DFT results

Compound	Space group	Method	Remark	Result	experimental value
Al5 Ga1 N1 P5	Cm, no. 8	GFN1-xTB (tight binding)	-	Voigt–Reuss–Hill shear modulus 37.40 GPa; Hill Young's modulus E_H 95.43 GPa	-
Pb3SSeTe	P3m1	LDA	-	Voigt–Reuss–Hill shear modulus 32.10 GPa; Hill Young's modulus E_H 81.44 GPa; elastic modulus C11 100.6 GPa; elastic modulus C12 30.62 GPa; elastic modulus C13 46.18 GPa	-
magnesium germanium nitride	P3m1, no. 156	PBEsol	-	Voigt–Reuss–Hill shear modulus 71.72 GPa; Hill Young's modulus E_H 183.6 GPa; elastic modulus C11 251.6 GPa; elastic modulus C12 97.91 GPa; elastic modulus C13 68.04 GPa	-
cubic perovskite rubidium magnesium fluoride	-	WC	-	Voigt–Reuss–Hill shear modulus 45.04 GPa; Hill Young's modulus E_H 111.6 GPa; elastic modulus C11 124.0 GPa; elastic modulus C12 45.03 GPa; elastic modulus C44 49.17 GPa	-
C3 Ge1 Sn4	P-43m, no. 215	MACE-MPA-0 (machine-learned potential)	-	Voigt–Reuss–Hill shear modulus 38.25 GPa; Hill Young's modulus E_H 102.0 GPa; elastic modulus C11 134.7 GPa; elastic modulus C12 85.36 GPa; elastic modulus C44 51.32 GPa; Poisson's ratio ν_H in the Hill approximation 0.333	-
Fe1 Ni2 Pd1	R3m, no. 160	EAM (force field)	-	Voigt–Reuss–Hill shear modulus 52.09 GPa; Hill Young's modulus E_H 139.7 GPa; elastic modulus C11 239.8 GPa; elastic modulus C12 110.6 GPa; elastic modulus C13 90.17 GPa; elastic modulus C33 259.0 GPa	-
Gd3AlGe	Pm-3m	PET-OMat-S (machine-learned potential)	-	Voigt–Reuss–Hill shear modulus 54.56 GPa; Hill Young's modulus E_H 123.4 GPa; elastic modulus C11 171.6 GPa; elastic modulus C12 -2.35 GPa; elastic modulus C44 39.56 GPa; Poisson's ratio ν_H in the Hill approximation 0.131	-
As2 Ca1 Hf1	R-3m, no. 166	MACE-MPA-0 (machine-learned potential)	-	Voigt–Reuss–Hill shear modulus 49.61 GPa; Hill Young's modulus E_H 121.2 GPa; elastic modulus C11 136.2 GPa; elastic modulus C12 33.45 GPa; elastic modulus C13 47.01 GPa; elastic modulus C33 124.9 GPa	-
Al1 Ba1 Br2 Ga1 O3	P-62c, no. 190	SevenNet-0 (machine-learned potential)	-	Voigt–Reuss–Hill shear modulus 20.28 GPa; Hill Young's modulus E_H 51.51 GPa; elastic modulus C11 117.3 GPa; elastic modulus C12 41.56 GPa; elastic modulus C13 5.71 GPa; elastic modulus C33 45.95 GPa	-
In1 N5 Sc3 Y1	R3m, no. 160	MACE-MPA-0+D3(BJ) (machine-learned potential)	-	Voigt–Reuss–Hill shear modulus 125.2 GPa; Hill Young's modulus E_H 307.0 GPa; elastic modulus C11 379.1 GPa; elastic modulus C12 108.6 GPa; elastic modulus C13 95.81 GPa; elastic modulus C33 330.1 GPa	-
As1 P1 Zn3	P-6m2, no. 187	SevenNet-l3i5 (machine-learned potential)	-	Voigt–Reuss–Hill shear modulus 22.12 GPa; Hill Young's modulus E_H 59.85 GPa; elastic modulus C11 109.4 GPa; elastic modulus C12 62.76 GPa; elastic modulus C13 32.44 GPa; elastic modulus C33 135.1 GPa	-
zinc-blende ZnSe	F-43m	PBE	-	Voigt–Reuss–Hill shear modulus 26.99 GPa; Hill Young's modulus E_H 69.90 GPa; elastic modulus C11 79.83 GPa; elastic modulus C12 45.32 GPa; elastic modulus C44 36.42 GPa	shear modulus 29.1 GPa, Young's modulus 70.3 GPa (polycrystal, CVD), C11 87.2 GPa (zinc blende), C12 52.4 GPa (zinc blende), C44 39.84 GPa (zinc blende)
nickel digermanide	P-3m1, no. 164	MACE-MPA-0 (machine-learned potential)	-	Voigt–Reuss–Hill shear modulus 7.21 GPa; Hill Young's modulus E_H 21.02 GPa; elastic modulus C11 92.86 GPa; elastic modulus C12 78.13 GPa; elastic modulus C13 75.80 GPa; elastic modulus C33 129.7 GPa	-
Mo1 N4 Ti3	Cmmm, no. 65	PET-OMat-S (machine-learned potential)	-	Voigt–Reuss–Hill shear modulus 128.4 GPa; Hill Young's modulus E_H 335.2 GPa; Poisson's ratio ν_H in the Hill approximation 0.305; isotropic aggregate V_P 8.526 km/s; isotropic aggregate V_S 4.513 km/s; θ_D^el 703.4 K	-
wurtzite ZnTe	P63mc	r2SCAN	-	Voigt–Reuss–Hill shear modulus 25.51 GPa; Hill Young's modulus E_H 65.39 GPa; elastic modulus C11 86.43 GPa; elastic modulus C12 36.13 GPa; elastic modulus C13 25.09 GPa	ZnTe (F-43m): shear modulus 23.5 GPa, Young's modulus 61 GPa (literature aggregate value)
rock-salt InN	Fm-3m	CHGNet 0.3.0 (machine-learned potential)	-	Voigt–Reuss–Hill shear modulus 34.48 GPa; Hill Young's modulus E_H 92.69 GPa; elastic modulus C11 133.4 GPa; elastic modulus C12 81.90 GPa; elastic modulus C44 41.93 GPa; Poisson's ratio ν_H in the Hill approximation 0.344	-
Cd4Mg4Te7Se	P3m1	PET-OMat-S (machine-learned potential)	-	Voigt–Reuss–Hill shear modulus 12.80 GPa; Hill Young's modulus E_H 34.28 GPa; elastic modulus C11 53.83 GPa; elastic modulus C12 29.66 GPa; elastic modulus C13 22.98 GPa; elastic modulus C33 60.92 GPa	-
germanium	I4/mmm, no. 139	MACE-MPA-0+D3(BJ) (machine-learned potential)	-	Voigt–Reuss–Hill shear modulus 23.94 GPa; Hill Young's modulus E_H 63.58 GPa; elastic modulus C11 95.78 GPa; elastic modulus C12 54.40 GPa; elastic modulus C13 35.53 GPa; elastic modulus C33 111.8 GPa	Ge (Fd-3m): shear modulus 54.6 GPa, Young's modulus 130 GPa
Co1 Ga2 Te4	P-42m, no. 111	PET-OMat-S (machine-learned potential)	-	Voigt–Reuss–Hill shear modulus 14.19 GPa; Hill Young's modulus E_H 36.96 GPa; elastic modulus C11 42.64 GPa; elastic modulus C12 25.91 GPa; elastic modulus C13 25.15 GPa; elastic modulus C33 42.89 GPa	-
wurtzite beryllium telluride	-	PBE	-	Voigt–Reuss–Hill shear modulus 40.05 GPa; Hill Young's modulus E_H 97.13 GPa; elastic modulus C11 114.3 GPa; elastic modulus C12 32.18 GPa; elastic modulus C13 20.56 GPa	-
O6 Si2 Sn1	C2, no. 5	SevenNet-l3i5+D3(BJ) (machine-learned potential)	-	Voigt–Reuss–Hill shear modulus 23.06 GPa; Hill Young's modulus E_H 56.92 GPa; Poisson's ratio ν_H in the Hill approximation 0.234; isotropic aggregate V_P 4.298 km/s; isotropic aggregate V_S 2.533 km/s; θ_D^el 347.5 K	-
HgCd4Te5	I-4	PET-OMat-S (machine-learned potential)	-	Voigt–Reuss–Hill shear modulus 12.71 GPa; Hill Young's modulus E_H 33.89 GPa; elastic modulus C11 47.72 GPa; elastic modulus C12 24.94 GPa; elastic modulus C13 28.92 GPa; elastic modulus C33 43.54 GPa	-
Ca2 Cl1 P1	P3m1, no. 156	PET-MAD-S 1.6 (machine-learned potential)	-	Voigt–Reuss–Hill shear modulus 9.56 GPa; Hill Young's modulus E_H 26.52 GPa; elastic modulus C11 68.71 GPa; elastic modulus C12 23.14 GPa; elastic modulus C13 24.42 GPa; elastic modulus C33 72.98 GPa	-
Ca3 Mg3 N4	P2/m, no. 10	PBE	-	Voigt–Reuss–Hill shear modulus 40.10 GPa; Hill Young's modulus E_H 102.2 GPa; Poisson's ratio ν_H in the Hill approximation 0.274; isotropic aggregate V_P 7.098 km/s; isotropic aggregate V_S 3.958 km/s	-
As1 Mg1 Na1	P63/mmc, no. 194	PBE	-	Voigt–Reuss–Hill shear modulus 17.31 GPa; Hill Young's modulus E_H 42.65 GPa; elastic modulus C11 91.02 GPa; elastic modulus C12 42.68 GPa; elastic modulus C13 18.23 GPa	-
Fe3 Mo3 Si6 Zr1	Cmm2, no. 35	PET-OMat-S (machine-learned potential)	not the ground state	Voigt–Reuss–Hill shear modulus 93.52 GPa; Hill Young's modulus E_H 237.6 GPa; Poisson's ratio ν_H in the Hill approximation 0.270; isotropic aggregate V_P 6.831 km/s; isotropic aggregate V_S 3.833 km/s; θ_D^el 522.6 K	-
bcc iron	Im-3m, no. 229	PBE	doubtful	Voigt–Reuss–Hill shear modulus 85.07 GPa; Hill Young's modulus E_H 222.2 GPa; elastic modulus C11 279.4 GPa; elastic modulus C12 146.2 GPa; elastic modulus C44 100.2 GPa; Poisson's ratio ν_H in the Hill approximation 0.306	shear modulus 80.26 GPa (298 K), Young's modulus 200 GPa (bcc, 298 K), C11 237 GPa (α, single crystal), C12 141 GPa (α, bcc, single crystal, 298 K), C44 116 GPa (bcc, 250 K), Poisson's ratio 0.29 (Armco iron)
L12 Pd3Fe	Pm-3m	MACE-MPA-0 (machine-learned potential)	-	Voigt–Reuss–Hill shear modulus 80.30 GPa; Hill Young's modulus E_H 208.4 GPa; elastic modulus C11 237.5 GPa; elastic modulus C12 138.3 GPa; elastic modulus C44 110.9 GPa; Poisson's ratio ν_H in the Hill approximation 0.297	C11 206 GPa (L12 ordered (Cu3Au type), 80 K), C44 90 GPa (L12 ordered (Cu3Au type), 80 K)
wurtzite boron phosphide	P63mc, no. 186	r2SCAN+D3(BJ)	-	Voigt–Reuss–Hill shear modulus 176.9 GPa; Hill Young's modulus E_H 396.1 GPa; elastic modulus C11 435.3 GPa; elastic modulus C12 59.16 GPa; elastic modulus C13 21.01 GPa	BP (F-43m): shear modulus 136 GPa, Young's modulus 324 GPa
Gd3 La1 O6	P3m1, no. 156	MACE-MPA-0 (machine-learned potential)	-	Voigt–Reuss–Hill shear modulus 25.47 GPa; Hill Young's modulus E_H 71.63 GPa; elastic modulus C11 208.5 GPa; elastic modulus C12 131.2 GPa; elastic modulus C13 87.56 GPa; elastic modulus C33 150.4 GPa	-
rock-salt gallium(III) nitride	-	LAK	-	Voigt–Reuss–Hill shear modulus 115.2 GPa; Hill Young's modulus E_H 286.0 GPa; elastic modulus C11 279.6 GPa; elastic modulus C12 136.9 GPa; elastic modulus C44 158.7 GPa	GaN (P63mc): shear modulus 118 GPa, Young's modulus 320 GPa
Al1 Ga4 N5	C2/m, no. 12	MACE-MPA-0 (machine-learned potential)	-	Voigt–Reuss–Hill shear modulus 121.5 GPa; Hill Young's modulus E_H 306.3 GPa; Poisson's ratio ν_H in the Hill approximation 0.260; isotropic aggregate V_P 7.532 km/s; isotropic aggregate V_S 4.290 km/s; θ_D^el 671.5 K	-